We ran r²SCAN on hexagonal diamond Sn (space group P6<sub>3</sub>/mmc) and found that its calculated band-gap energy is 0.00 eV. As measured, Sn (α, Fd-3m) has a band gap of 0.0 eV (300 K).
We ran HSE on MgCrSb (space group P4/nmm) and found that its calculated band-gap energy is 0.00 eV.
When CaMg<sub>3</sub>Te<sub>4</sub> (space group R-3m) is calculated with HSE, the calculated band-gap energy is 1.52 eV.
We ran r2SCAN+rVV10 on SnSF<sub>2</sub> (space group P-6m2) and found that its calculated band-gap energy is 1.05 eV.
We ran r²SCAN on BaMo4Sb12 (space group Im-3) and found that its calculated band-gap energy is 0.00 eV.
We ran HSE on Li<sub>4</sub>Be<sub>3</sub>O<sub>5</sub> (space group C2) and found that its calculated band-gap energy is 7.69 eV.
When Ti<sub>4</sub>Mn<sub>2</sub>Al (space group R-3m) is calculated with r²SCAN, the calculated band-gap energy is 0.00 eV.
We ran r²SCAN on PtHg<sub>3</sub> (space group Cmmm) and found that its calculated band-gap energy is 0.00 eV.
We ran r²SCAN on TaFeAl<sub>2</sub> (space group P-3m1) and found that its calculated band-gap energy is 0.00 eV.
We ran DD-RSH-CAM with spin-orbit coupling on perovskite BaZrS<sub>3</sub> (space group Pnma) and found that its calculated band-gap energy is 1.94 eV. When it is measured, the band gap is 1.92 eV (single crystal, 295 K, band-to-band photoluminescence).
We ran HSE on CsK2LiGe2Si2 (space group Cmcm) and found that its calculated band-gap energy is 1.76 eV.
When SrMgPF (space group Cmcm) is calculated with r²SCAN, the calculated band-gap energy is 1.42 eV.
We ran r2SCAN+U on Lu<sub>2</sub>NiO<sub>4</sub> (space group Cmc2<sub>1</sub>) and found that its calculated band-gap energy is 3.71 eV.
When Cu<sub>4</sub>HgS<sub>3</sub> (space group Amm2) is calculated with HSEsol, the calculated band-gap energy is 0.92 eV.
When TbTiTaN<sub>4</sub> (space group Pnma) is calculated with r²SCAN (remark: 4f levels left out), the calculated band-gap energy is 1.00 eV.
We ran r²SCAN on Fe<sub>2</sub>Ru<sub>3</sub>Al (space group Cmmm) and found that its calculated band-gap energy is 0.00 eV.
We ran r²SCAN on Fe<sub>2</sub>Pd<sub>3</sub>Ge<sub>3</sub> (space group P6<sub>3</sub>/mcm) and found that its calculated band-gap energy is 0.00 eV.
We ran HSE on Mg<sub>4</sub>Ru<sub>2</sub>O<sub>9</sub> (space group P-3c1) and found that its calculated band-gap energy is 2.77 eV.
When BiMnO<sub>3</sub> (space group C2/c) is calculated with HSE, the calculated band-gap energy is 1.41 eV. Measurements on BiMnO3 (C2/c) find a band gap of 0.9 eV (monoclinic distorted perovskite, powder, soft X-ray emission and absorption).
When LaAg5In2 (space group P1) is calculated with r²SCAN, the calculated band-gap energy is 0.00 eV.
We ran HSE on Li<sub>3</sub>MgBiTe (space group R3m) and found that its calculated band-gap energy is 1.70 eV.
We ran r2SCAN+rVV10 on Rb2(NH2)Cl (space group Pbcm) and found that its calculated band-gap energy is 3.15 eV.
When GeSiH<sub>2</sub> (space group P2<sub>1</sub>3) is calculated with HSE, the calculated band-gap energy is 3.70 eV.
We ran r²SCAN on Y<sub>2</sub>CoVN<sub>4</sub> (space group Pmmm) and found that its calculated band-gap energy is 0.00 eV.